## monoclinic AuBrClCs4I (P2/m)
DFT-HSE06 results
computed band-gap energy: 3.96 eV

## monoclinic Bi2BrISe2 (Pm), uniaxial [001] strain of +0.8%
r²SCAN+D4 results
strain energy: 0.205 meV per atom
tension-positive uniaxial stress: 0.260 GPa

## Lu3C2 (P-3m1), on the lattice of Y3C2
DFT-r2SCAN results
remark: doubtful
electrical resistivity at 300 K: 48.1 μΩ-cm

## cubic Ti-W-Ni compound Ti2WNi (Fm-3m)
DFT-PBEsol results
elastic Debye temperature θD: 400.4 K

## monoclinic barium calcium nitride BaCaN4 (C2)
DFT-HSE06 results
average volume per atom: 15.7 Å^3/atom

## rhombohedral As2S2Se (R-3m)
PET-OMat-S+D3(BJ) (machine-learned potential) results
elastic modulus C44: 16.16 GPa
ν_VRH: 0.266

## 2H-BaNiO3 (P63/mmc), -3% uniaxial strain along [0001], other dimensions held
SevenNet-0 (machine-learned potential) results
strain energy: 7.663 meV per atom
tension-positive uniaxial stress: -6.185 GPa

## Cs2LiAlCl6 (Fm-3m), at 0.5 GPa
DFT-PBEsol results
average volume per atom: 24.3 Å^3/atom

## orthorhombic Ca2N3P (Cmc21)
M06-2X results
computed band-gap energy: 5.80 eV

## tetragonal zinc titanium nitride (I-42d)
DFT (LDA) results
harmonic average of the effective mass of holes over crystal directions: 0.936 m0

## tetragonal SSeZn2 (I-42d)
HSEsol results
computed min. direct gap: 2.695 eV

## monoclinic Ga2S3 (Cc)
DFT-r2SCAN results
formation energy per atom: -0.84 eV per atom
measured: formation enthalpy = -122.8 kcal/mol (298 K)

## Mg3HgTe4 (P-43m)
DFT-r2SCAN results
remark: without LO-TO splitting
highest optical phonon frequency at Γ: 267 1/cm

## trigonal strontium magnesium antimonide SrMg5Sb4 (P-3m1)
DFT-PBEsol results
average electron effective mass: 0.33 m0

## orthorhombic magnesium niobate (Amm2)
DFT-HSE06 results
computed band-gap energy: 5.13 eV
measured: MgNb2O6 (Pbcn): optical gap = 4.2 eV (single crystal, 15 K, optical absorption edge)

## RuPt (I41/amd)
DFT-r2SCAN results
unit cell dimension a: 3.846 Å
lattice parameter c: 7.755 Å
ρ: 17.15 g cm⁻³
average nearest-neighbor distance: 2.719 Å

## Rb2HOBr (P21/m), +1% uniaxial strain along [001]
DFT-HSE06 results
computed band-gap energy: 4.97 eV

## Al2B3N5 (R3m), -0.75% biaxial strain in the (0001) plane
DD-RSH-CAM results
computed band-gap energy: 4.82 eV

## cubic beryllium zinc sulfide BeZn3S4 (P-43m)
r²SCAN+D3(BJ) results
harmonic average of the effective mass of holes over crystal directions: 0.480 m0

## trigonal AlAsIn2P2 (P3m1)
PET-MAD-S 1.6 (machine-learned potential) results
formation energy per atom: -0.46 eV per atom

## triclinic AsMn2PSe8 (P-1)
vdW-DF-cx results
net magnetization: 0.38 μ_B/atom

## orthorhombic Ni-Sn compound Ni5Sn (Cmmm)
DFT-r2SCAN results
ρ: 9.651 g cm⁻³
average nearest-neighbor distance: 2.485 Å
unit cell dimension a: 3.670 Å
b: 10.62 Å
lattice parameter c: 3.638 Å
average distance from the Sn site to its 12 nearest neighbors: 2.593 Å

## Mg3Cu2In (P4/mmm)
MACE-MPA-0 (machine-learned potential) results
remark: without LO-TO splitting
highest optical phonon frequency at Γ: 244 1/cm

## tetragonal Y-Pd-Rh compound Y2PdRh (P4/mmm)
PET-OMAD-S (machine-learned potential) results
minimum optical phonon frequency ω_min at the Γ point (imaginary modes negative): 86.77 1/cm